ZnSnTe2 (space group P-6m2) was studied in rev-vdW-DF2, where its average volume per atom equals 37.1 Å^3/atom.
grattarolaite (Fe$_{3}$O$_{7}$P) was studied in PET-OMat-S (machine-learned potential) (remark: not the ground state), where its average volume per atom equals 12.1 Å^3/atom. In experiments on it, the volume is 11.54 Å³/atom (diffraction).